Simulation summary

We ran DFT-HSE06 on Ba2LuNbO6 (Fm-3m) and found that its theoretical energy gap is 4.5 eV.
We ran DFT-HSE06 on BaCaAlF7 (C2/m) and found that its theoretical energy gap is 9.6 eV.
When CsK2As (Fm-3m) is calculated with DFT-HSE06, the theoretical energy gap is 1.5 eV.
When InAl4P5 (R3m) is calculated with DFT-HSE06, the theoretical energy gap is 1.8 eV.
We ran r²SCAN+rVV10 on AgGaI4 (I-4) and found that its theoretical energy gap is 2.6 eV.
We ran DFT-HSE06 on CaTh2I6 (C2/m) and found that its theoretical energy gap is 0.8 eV.
Experimentally, PbSnF4 (fluorite, Fm-3m) has a band gap of 3.5 eV (quenched to room temperature). When alpha-lead tin tetrafluoride is calculated with DFT-HSE06, the theoretical energy gap is 4.4 eV.
When NaCr2O4 (C2/m) is calculated with DFT-r2SCAN, the theoretical energy gap is 0.1 eV.
When AgPbSeF (R-3m) is calculated with DFT-HSE06, the theoretical energy gap is 1.8 eV.
When Mg5Ni2Co3O9 (Pmm2) is calculated with DFT-r2SCAN, the theoretical energy gap is 0.0 eV.
When Li3CaMnN3 (R-3) is measured, the band gap is 1.19 eV (powder, diffuse reflectance). When Li3CaMnN3 (R-3) is calculated with DFT-r2SCAN, the theoretical energy gap is 1.5 eV.
We ran DFT-r2SCAN on LaWO3 (Pnma) and found that its theoretical energy gap is 0.8 eV.